Calculated properties

Crystal; Symmetry; Case; lab value; Theory; Cell volume per atom [Å3/atom]
Sc2GaAlN4; Cm; -; -; GGA-PBEsol; 10.1
WTi2S2Se4; P3m1; -; -; PET-OMat-S+D3(BJ) (machine-learned potential); 20.3
Nb7Ni; R-3m; -0.5% uniaxial strain along [11-20]; -; GGA-PBEsol; 16.6
BaSnCu2P2; P-3m1; -; -; GGA-PBEsol; 20.2
TaTiAlMo5; I4mm; -; -; GGA-PBEsol; 15.5
PuGe2; C2/c; +2.25% uniaxial strain along [001]; unstrained PuGe2 (I41/amd): volume = 19.36 Å³/atom (diffraction); r2SCAN meta-GGA; 22.0
ScAuAl; P-62c; +0.8% biaxial strain in the (10-10) plane; -; r2SCAN meta-GGA; 18.6
Y3SiN; Pm-3m; -; -; SevenNet-l3i5 (machine-learned potential); 21.1